Calculated properties

Measurements on BaY2CuO5 (Pnma) find a volume of 13.64 Å³/atom (293 K, diffraction). When Y-211 (Y-211) is calculated with revPBE+D3, the mean atomic volume is 13.7 Å³/atom.

In experiments on IrAs3 (Im-3), the volume is 18.97 Å³/atom (diffraction). We ran revPBE+D3 on iridium triarsenide (IrAs3) [Im-3] and found that its mean atomic volume is 18.9 Å³/atom.

Measurements on UB2 (P6/mmm) find a volume of 11.28 Å³/atom (diffraction). When AlB2-type uranium diboride is calculated with HSE06+D3, the mean atomic volume is 10.6 Å³/atom.

When ZrAl3 (I4/mmm) is measured, the volume is 17.28 Å³/atom (diffraction). We ran r²SCAN on D023 zirconium trialuminide [I4/mmm] and found that its mean atomic volume is 17.2 Å³/atom.

As measured, Nb3Ge (Pm-3n) has a volume of 17.25 Å³/atom (diffraction). When A15 Nb3Ge [Pm-3n] is calculated with MS2, the mean atomic volume is 16.8 Å³/atom.

Experiment gives RhGa (Pm-3m) a volume of 13.55 Å³/atom (diffraction). When CsCl-type RhGa is calculated with AM05, the mean atomic volume is 13.4 Å³/atom.

In experiments on Tl2S (R3), the volume is 28.91 Å³/atom (diffraction). When dithallium sulfide (Tl2S) [R3] is calculated with r²SCAN, the mean atomic volume is 30.7 Å³/atom.

Experiment gives AlN (P63mc) a volume of 10.43 Å³/atom (diffraction). We ran HSE on wurtzite AlN [P63mc] and found that its mean atomic volume is 10.4 Å³/atom.

In the lab, NdPO4 (P21/c) shows a volume of 12.14 Å³/atom (diffraction). We ran revPBE on monoclinic neodymium(III) phosphate and found that its mean atomic volume is 13.0 Å³/atom.

In the lab, MnTiO3 (R-3) shows a volume of 10.89 Å³/atom (diffraction). We ran HSEsol on pyrophanite (manganese metatitanate) [R-3] and found that its mean atomic volume is 10.5 Å³/atom.

When CdIn2Te4 (I-4) is measured, the volume is 34.10 Å³/atom (diffraction). We ran vdW-DF-cx on defect chalcopyrite cadmium indium telluride and found that its mean atomic volume is 34.7 Å³/atom.

In experiments on Si3N4 (P63/m), the volume is 10.40 Å³/atom (295 K, diffraction). We ran r2SCAN+D3 on γ-trisilicon tetranitride [Fd-3m] and found that its mean atomic volume is 8.2 Å³/atom.

Experimentally, GaMo4S8 (F-43m) has a volume of 17.77 Å³/atom (diffraction). When lacunar spinel GaMo4S8 [F-43m] is calculated with r2SCAN+D4, the mean atomic volume is 17.8 Å³/atom.

Measurements on Ba2B6O9(OH)4 (P21) find a volume of 9.86 Å³/atom (296 K, diffraction). We ran GGA-PBE on Ba2B6O9(OH)4 [P21] and found that its mean atomic volume is 10.3 Å³/atom.

When potassium triborate (KB3O5) [P2_1/c] is calculated with SCAN, the mean atomic volume is 11.9 Å³/atom.

We ran PBE0 on cadmium iron oxide spinel ferrite and found that its mean atomic volume is 11.8 Å³/atom.